{"formula": "WMo3Te8", "sg": "Imm2", "case": "neutral Mo vacancy (site 1 of 2), 24-atom cell, from the pure elements", "xc": "vdW-DF-cx", "remark": "doubtful: it includes the strain energy of another functional's geometry", "defect formation energy [eV]": 2.8}
{"formula": "aluminum gallium phosphide AlGa3P4", "sg": "P-43m", "xc": "PET-OMat-S (machine-learned potential)", "volume [Å³/atom]": 21}
{"formula": "niobium manganese carbide NbMnC", "sg": "Pnc2", "case": "phosphorus-on-carbon substitution (P_C) (next to 2 Mn and 4 Nb), 1/8 substitution", "xc": "hybrid DFT (HSE06)", "net spin moment of the cell [μB]": 21.7, "largest spin moment on one atom [μB]": 3.242}
{"formula": "indium metal (In)", "sg": "Fm-3m", "case": "(311) surface, film thickness 10.1 Å", "xc": "DFT (LDA)", "remark": "doubtful: it includes the strain energy of another functional's geometry", "surface energy [J/m2]": 0.5, "measured": "In (I4/mmm): mean surface energy 0.6 J/m²"}
{"formula": "3C-aluminium nitride", "case": "neutral vacant aluminum site (Va_Al), 54-site supercell", "xc": "DFT (r2SCAN)", "mean outward shift of the defect site's first shell of neighbours [Å]": 0.205, "largest shift of a host atom [Å]": 0.205}
{"formula": "shcherbinaite (divanadium pentoxide)", "case": "freestanding sheet, layer count 1", "xc": "r²SCAN+rVV10", "hole mass (harmonic mean over directions) [m_e]": 3.412}
{"formula": "Ti2N2O", "sg": "Cmc21", "xc": "revPBE", "calculated band gap [eV]": 2.2}
{"formula": "ditantalum pentoxide (Ta2O5)", "sg": "Pmmn", "case": "(100) surface, film thickness 5.8 Å", "xc": "HSE06@PBE", "calculated smallest direct gap [eV]": 4.717, "measured": "bulk Ta2O5 (Amm2): band gap 4.0 eV (powder, diffuse reflectance)"}
{"formula": "BiSbTe3", "sg": "P21/m", "case": "sheet, 1 layer", "xc": "HSE06@PBE", "ionization energy [eV]": 5.3}
{"formula": "barium ruthenium phosphide BaRu2P2", "sg": "I4/mmm", "case": "neutral boron interstitial (B_i), 25-site supercell", "xc": "DFT (r2SCAN)", "density of states within about 0.4 eV of the Fermi level [states/eV per atom]": 0.335}
{"formula": "rock-salt BaS", "sg": "Fm-3m", "case": "(110) surface, 4.4 Å film", "xc": "SevenNet-l3i5 (machine-learned potential)", "surface energy [J/m2]": 0.4}
{"formula": "Ga4Se3S", "case": "neutral vacant sulfur site (Va_S) in a sheet, 32-site supercell", "xc": "HSE06@PBE", "electron affinity [eV]": 4.3}
{"formula": "W2Mo2S5Se3", "sg": "P3m1", "case": "neutral vacant tungsten site (Va_W) (next to 6 S), 36-site supercell, all Δμ = 0 relative to the elemental phases", "xc": "r²SCAN+D3(BJ)", "defect formation energy [eV]": 5.8}
{"formula": "ZrTiInC", "sg": "P-6m2", "case": "neutral In vacancy (next to 6 In and 6 Zr), 32-atom cell, from the pure elements", "xc": "PET-MAD-S 1.6 (machine-learned potential)", "defect formation energy [eV]": 2.5}
{"formula": "Mo4Se5S3", "sg": "Cm", "case": "freestanding sheet, 2 layers thick", "xc": "HSE06@PBE", "remark": "doubtful", "electron affinity [eV]": 3.5}
{"formula": "zirconium titanate (ZrTiO4)", "sg": "Pc", "xc": "HSEsol", "calculated band gap [eV]": 4.4, "measured": "ZrTiO4 (alloy, Pbcn): band gap 3.65 eV (diffuse reflectance at room temperature)"}
{"formula": "α-gallium sesquioxide", "case": "neutral lithium interstitial (Li_i), 40-atom simulation cell, O-rich chemical potentials", "xc": "r²SCAN+rVV10", "remark": "doubtful: it includes the strain energy of another functional's geometry", "defect formation energy [eV]": 1.2}
{"formula": "yttrium scandium indium nitride Y2Sc2InN5", "sg": "R-3m", "xc": "AM05", "remark": "doubtful", "mean electronic relative permittivity": 10.47, "long-wavelength refractive index (mean over directions)": 3.235}
{"formula": "Sn3Si3N8", "sg": "Pm", "case": "aluminum-on-silicon substitution (Al_Si) (site 1 of 3), 1/6 substitution", "xc": "mBJ", "net spin moment of the cell [μB]": 1, "largest spin moment on one atom [μB]": 0.365}
{"formula": "gallium aluminum arsenide Ga7AlAs8", "sg": "Cm", "case": "neutral vacant arsenic site (Va_As) (site 2 of 6), 32-site supercell", "xc": "DFT-PBE", "mean outward shift of the defect site's first shell of neighbours [Å]": -0.119, "largest shift of a host atom [Å]": 0.413}
{"formula": "cadmium germanium nitride (CdGeN2)", "sg": "P3m1", "case": "(11-20) surface, film thickness 6.6 Å", "xc": "DFT-PBEsol", "mean distance to the nearest neighbour [Å]": 1.900, "distance between the film's outermost nuclei [Å]": 5.615, "shortest distance between two atoms [Å]": 1.745}
{"formula": "InAlN2", "sg": "Cm", "case": "C substituting for N (site 6 of 6), 1 in 18", "xc": "DFT (r2SCAN)", "lattice constant a [Å]": 12.25, "lattice constant b [Å]": 3.286, "lattice constant c [Å]": 7.980, "mean distance from the doped site to its 4 nearest neighbours [Å]": 2.102, "change in volume per atom [%]": 0.600}
{"formula": "KNa2AsO4", "sg": "I-42m", "xc": "DFT-PBEsol", "volume [Å³/atom]": 15}
{"formula": "titanium hafnium niobium carbide TiHfNbC3", "sg": "P3m1", "case": "neutral niobium-on-hafnium antisite (Nb_Hf), 24-site supercell", "xc": "DFT-PBE", "density of states within about 0.4 eV of the Fermi level [states/eV per atom]": 0.274}
{"formula": "HfPtSe2Te2", "case": "sheet", "xc": "DFT-PBEsol", "remark": "doubtful", "work function [eV]": 4.4}
{"formula": "hafnium cobalt nickel silicide HfCoNiSi2", "sg": "I-4m2", "case": "(100) surface, film thickness 5.6 Å", "xc": "RPBE", "work function [eV]": 4.2}
{"formula": "beta-lithium orthophosphate", "sg": "Pmn21", "case": "neutral vacant oxygen site (Va_O) (site 1 of 3), 32-site supercell, all Δμ = 0 relative to the elemental phases", "xc": "DFT-PBE", "defect formation energy [eV]": 5.1}
{"formula": "tungsten molybdenum telluride WMoTe4", "sg": "Cm", "case": "freestanding sheet, layer count 1", "xc": "PBE0@PBE", "ionization energy [eV]": 5.2}
{"formula": "magnesium cadmium zinc oxide MgCdZn4O6", "sg": "P3m1", "case": "indium-on-zinc substitution (In_Zn) (site 4 of 4), 1/12 substitution", "xc": "PBE+D3", "remark": "doubtful: it includes the strain energy of another functional's geometry", "substitution energy [eV]": 0.2}
{"formula": "NbSe2Br2", "sg": "P-1", "case": "sheet, 1 layer", "xc": "PBE+D3(BJ)", "cleavage energy [J/m2]": 0.3}
{"formula": "beta-trisilicon tetranitride(0001) slab", "case": "film thickness 7.3 Å", "xc": "hybrid DFT (HSE06)", "electron affinity [eV]": 3.4, "measured": "Si3N4 (amorphous): electron affinity 2.1 eV"}
{"formula": "TeSe", "sg": "C2", "xc": "HSE06@PBE", "calculated band gap [eV]": 0.5, "measured": "Se0.5Te0.5 (alloy, P3121): optical gap 0.75 eV (approximate, nominal composition, optical absorption)"}